Simulation summary

rhombohedral AlF3
functional: HSE06
calculated energy band gap: 10.3 eV
measured: band gap = 11.0 eV (approximate value)

ordered AlAs0.5Sb0.5 in No. 115, under an applied pressure of 3 GPa
functional: PBE0
calculated energy band gap: 2.0 eV

MgSiN2 in No. 166
functional: rev-vdW-DF2
calculated energy band gap: 4.3 eV
measured: MgSiN2 (wurtzite-type superstructure, orthorhombic, Pna21): band gap = 5.6 eV (powder, X-ray absorption and emission spectroscopy)

hexagonal Li3P in No. 194
functional: HSE06
calculated energy band gap: 1.4 eV